LiIrIn$_{2}$ (#225) by r2SCAN => average volume per atom 17.1 Å^3/atom; vs measured: volume = 16.88 Å³/atom (diffraction)
CoPtGeSi (#6), +1.5% biaxial strain in the (001) plane by PBE => D(E) averaged from about 0.2 eV below to about 0.2 eV above E$_{F}$ 0.248 states/eV per atom, ΔE vs. the undeformed cell 5.373 meV atom⁻¹, mean in-plane normal stress in the tension-positive convention 3.949 GPa
InAlO$_{3}$ (#194), +1% biaxial strain in the (10-10) plane by HSE06@PBE => calculated direct gap E$_{g}$,dir 3.987 eV
Ag$_{2}$Cu$_{3}$InSn$_{2}$ (#6), +2% biaxial strain in the (100) plane by PET-OMAD-S (machine-learned potential) => ΔE vs. the undeformed cell 3.745 meV atom⁻¹, mean in-plane normal stress in the tension-positive convention 1.712 GPa